With PBEsol+DMFT, we obtain for PtNi7 in P-6m2 (+1% uniaxial strain along [11-20]) a calculated energy band gap of 0.0 eV.

Calculations on Rh7Li in Fm-3m with HSE yield a V/N of 13 Å³ per atom.

Calculations on elemental selenium in No. 15 (under biaxial strain of +1% in the (001) plane) with r²SCAN+D3(BJ) yield a longest Se bond length in the first coordination shell of 2.367 Å and an ε_zz (z normal to the (001) plane) of -0.740 %.

Calculations on Hf4TiSe8Te2 in P3m1 with vdW-DF-C09 yield a density of electronic states g(E) within roughly 0.4 eV on either side of the Fermi level of 0.277 states/eV per atom.

Calculations on Y3MnAl3Ga2 in No. 189 with MACE-MPA-0 (machine-learned potential) yield a minimum optical phonon frequency ω_min at the Γ point (imaginary modes negative) of 106.3 cm⁻¹.

Calculations on BiTeSe3 in No. 11 with r²SCAN yield a density of electronic states g(E) within roughly 0.2 eV on either side of the Fermi level of 0.341 states/eV per atom.

Calculations on ordered EuZnGe0.5Sn0.5 in No. 187 with PET-OMat-S (machine-learned potential) yield a K_0 of 39 GPa.

Calculations on BaFeCoP2 in No. 22 with r²SCAN yield a density of electronic states g(E) within roughly 0.4 eV on either side of the Fermi level of 0.479 states/eV per atom and a relative energy E_rel (reference: I-4m2 ordering) of 0.865 meV atom⁻¹.

Calculations on Pt7GeSi6 in No. 123 (keeping the Co7GeSi6 lattice) with GGA-PBEsol yield a mean NN distance of 2.393 Å and an average distance from the Pt site to its first coordination shell of 2.455 Å.

Calculations on Sr3TiAl2O9 in No. 164 with MACE-MPA-0 (machine-learned potential) yield a ΔH_f of -3.0 eV atom⁻¹.

Calculations on Sc3Pd2Al3Ga in No. 174 with GGA-PBEsol yield a V/N of 17 Å³ per atom.

With DFT-LDA, we obtain for SbInF6 in No. 148 (remark: doubtful: it relaxed to a cell whose proportions differ from the given one's by over 8%) a K_0 of 63 GPa.

With MACE-MPA-0 (machine-learned potential), we obtain for La4Co2Cu in No. 166 an elastic constant C44 of 20.52 GPa, a Poisson's ratio (Voigt–Reuss–Hill average) of 0.368, a polycrystalline longitudinal sound velocity of 3.167 km s⁻¹, a polycrystalline shear wave velocity of 1.448 km s⁻¹ and a θ_D from the mean sound velocity of 166.4 K.

With PET-OMAD-S (machine-learned potential), we obtain for BaCd2 in No. 191 a K_0 of 28 GPa.

With r²SCAN+SOC, we obtain for Zr2S in No. 194 a density of electronic states g(E) within roughly 0.2 eV on either side of the Fermi level of 0.389 states/eV per atom.

Calculations on NaCl-type gallium(III) nitride with HSEsol+SOC yield a V/N of 9 Å³ per atom. In the lab, GaN (P63mc) shows a volume of 11.52 Å³/atom (diffraction).

With r²SCAN+D3(BJ), we obtain for 2H-NbSe2 in P63/mmc (-1% uniaxial strain along [11-20]) an average lateral strain of 0.231 %.

Calculations on AuIn3As2S2 in No. 115 with DFT-LDA yield a V/N of 25 Å³ per atom.

Calculations on MgHg2WN4 in No. 121 with PET-MAD-S 1.6 (machine-learned potential) yield a ΔH_f of 0.0 eV atom⁻¹.

Calculations on C6H4F4Br2P2 in P-1 with HSE06+BSE yield a binding energy of the first direct exciton of 1.763 eV and an E_opt (first bright exciton) of 2.123 eV.

With MS-PBEl, we obtain for FeNiSn in No. 216 a density of electronic states g(E) within roughly 0.2 eV on either side of the Fermi level of 0.686 states/eV per atom, a mean Fermi speed of 4.007 10⁵ m/s, an electron spin polarization in an energy window around E_F of -44.90 % and a largest on-site spin moment of 3.188 μ_B.

Calculations on Zr3NbGa2C2 in No. 164 (P-3m1 ordered phase, 17% dissimilar pairs) with r²SCAN yield a density of electronic states g(E) within roughly 0.4 eV on either side of the Fermi level of 0.337 states/eV per atom and a relative energy E_rel (reference: P3m1 ordering) of -0.210 meV atom⁻¹.

With HSE, we obtain for NaGaS2 in I-42d an average electron effective mass of 0.29 m_e.

With rev-vdW-DF2, we obtain for Ga2AlN2Sb in P63mc a ΔH_f of -0.3 eV atom⁻¹.